Calculated properties

* Sn2STe (space group Pm): PBE density 5.430 g/cm^3, mean NN distance 2.737 Å, lattice parameter a 4.620 Å, cell parameter along the b axis 4.303 Å, cell length c 6.502 Å, β angle of the conventional unit cell 110.0 degrees
* HfMgZn4 (space group Pmma), 2 + 2 superlattice: PBE density 7.751 g/cm^3, mean NN distance 2.712 Å, lattice parameter a 5.259 Å, cell parameter along the b axis 5.186 Å, cell length c 7.296 Å, mean interatomic distance between magnesium and its 16 nearest neighbouring atoms 3.095 Å
* 3R-MoSe2: PBE+D3(BJ) density 7.135 g/cm^3, mean NN distance 2.528 Å, lattice parameter a 3.284 Å, cell length c 18.98 Å, mean interatomic distance between selenium and its 3 nearest neighbouring atoms 2.528 Å; vs measured: a = 3.292, c = 19.392 Å (3-layer polytype, powder); MoSe2 (hexagonal, P63/mmc): density 6.9 g/cm³ (298 K)
* MgCdZn2O4 (space group P3m1), 1 + 1 superlattice: PBEsol density 5.343 g/cm^3, mean NN distance 1.991 Å, lattice parameter a 3.316 Å, cell length c 10.82 Å, mean interatomic distance between cadmium and its 4 nearest neighbouring atoms 2.162 Å, mean interatomic distance between magnesium and its 4 nearest neighbouring atoms 1.988 Å
* FeB (space group Cmcm): PBE density 6.916 g/cm^3, mean NN distance 1.971 Å, lattice parameter a 2.890 Å, cell parameter along the b axis 7.516 Å, cell length c 2.947 Å, mean interatomic distance between iron and its 7 nearest neighbouring atoms 2.144 Å; vs measured: a = 2.951, b = 7.564, c = 2.953 Å (powder, X-ray diffraction, on the paper's own axes); FeB (Pnma): density 6.75 g/cm³
* cubic CdSe (space group Fm-3m): PBE density 6.712 g/cm^3, mean NN distance 2.871 Å, lattice parameter a 5.743 Å, mean interatomic distance between selenium and its 6 nearest neighbouring atoms 2.871 Å; vs measured: CdSe (P63mc): density 5.74 g/cm³ (300 K)
* Al3PSbAs (space group Pmm2), 2 + 2 superlattice: PBEsol density 3.574 g/cm^3, mean NN distance 2.437 Å, lattice parameter a 4.084 Å, cell parameter along the b axis 12.23 Å, cell length c 11.48 Å, mean interatomic distance between arsenic and its 4 nearest neighbouring atoms 2.481 Å
* MoWN2 (space group P3m1), 4 + 4 superlattice: PBEsol density 12.91 g/cm^3, mean NN distance 2.147 Å, lattice parameter a 2.833 Å, cell length c 22.78 Å, mean interatomic distance between molybdenum and its 6 nearest neighbouring atoms 2.166 Å, mean interatomic distance between tungsten and its 6 nearest neighbouring atoms 2.172 Å
* monoclinic Pb3CdSe4 (space group C2/m): r2SCAN density 7.833 g/cm^3, mean NN distance 2.944 Å, lattice parameter a 14.18 Å, cell parameter along the b axis 4.282 Å, cell length c 7.448 Å, β angle of the conventional unit cell 100.1 degrees
* tetragonal ordered ThNBr0.5Cl0.5 (space group P4mm), 1 + 1 superlattice: r2SCAN density 8.143 g/cm^3, mean NN distance 2.661 Å, lattice parameter a 4.088 Å, cell length c 7.411 Å, mean interatomic distance between bromine and its 18 nearest neighbouring atoms 3.611 Å, mean interatomic distance between chlorine and its 18 nearest neighbouring atoms 3.559 Å
* rhombohedral Zr3Nb3Hg2 (space group R32), 1 + 1 superlattice: PBEsol density 10.19 g/cm^3, mean NN distance 2.758 Å, lattice parameter a 7.575 Å, cell length c 9.378 Å, mean interatomic distance between zirconium and its 14 nearest neighbouring atoms 3.134 Å, mean interatomic distance between niobium and its 14 nearest neighbouring atoms 3.115 Å
* monoclinic ordered MgSn0.5Ge0.5O3 (space group Pm), 2 + 2 superlattice: PBEsol density 4.918 g/cm^3, mean NN distance 1.911 Å, lattice parameter a 5.912 Å, cell parameter along the b axis 3.081 Å, cell length c 12.62 Å, β angle of the conventional unit cell 99.29 degrees
* Cd2TeSe (space group P63mc): r2SCAN density 5.594 g/cm^3, mean NN distance 2.704 Å, lattice parameter a 4.488 Å, cell length c 14.68 Å, mean interatomic distance between tellurium and its 4 nearest neighbouring atoms 2.809 Å
* tetragonal WGeSi (space group I4mm): PBEsol density 11.14 g/cm^3, mean NN distance 2.627 Å, lattice parameter a 3.256 Å, cell length c 8.006 Å, mean interatomic distance between tungsten and its 10 nearest neighbouring atoms 2.658 Å
* orthorhombic Mg3AsP (space group Cmme), 1 + 1 superlattice: PBEsol density 2.656 g/cm^3, mean NN distance 2.605 Å, lattice parameter a 8.466 Å, cell parameter along the b axis 8.703 Å, cell length c 6.069 Å, mean interatomic distance between arsenic and its 6 nearest neighbouring atoms 2.663 Å
* monoclinic Zr2PdPtSi4 (space group Pm), 1 + 1 superlattice: PBEsol density 8.021 g/cm^3, mean NN distance 2.567 Å, lattice parameter a 5.281 Å, cell parameter along the b axis 4.034 Å, cell length c 5.795 Å, β angle of the conventional unit cell 90.11 degrees